At the r2SCAN level, orthorhombic NbCo6Ti5 (space group No. 65) (8 GPa) shows an average volume per atom of 13.0 Å³/atom.

At the SOGGA level, monoclinic ordered Cd0.1Hg0.1Zn0.8Se0.6Te0.4 (space group No. 5) shows an average volume per atom of 25.4 Å³/atom.

At the HSE06 level, tetragonal ordered Si0.5Ge0.5 (space group No. 115) shows an average volume per atom of 21.3 Å³/atom.

At the EAM (force field) level, tetragonal TiTa7 (space group No. 123) (+2% uniaxial deformation along [001]) shows an average volume per atom of 18.0 Å³/atom.

Experiment gives unstrained PtS2 (P-3m1) a volume of 18.26 Å³/atom (diffraction). At the HSE06+D3 level, 1T-platinum disulfide ((10-10) in-plane biaxial strain of +3%) shows an average volume per atom of 19.3 Å³/atom.

At the PBEsol level, monoclinic Pb2Sn2HgS5 (space group No. 8) (Cm ordering, 50% unlike pairs) shows an average volume per atom of 24.6 Å³/atom.

According to PBEsol, tetragonal AgCu5P (space group No. 123) ((100) in-plane biaxial strain of +2.4%) has an average volume per atom of 13.3 Å³/atom.

At the r2SCAN level, orthorhombic Rh2Pd7 (space group No. 69) (remark: doubtful) shows an average volume per atom of 14.8 Å³/atom.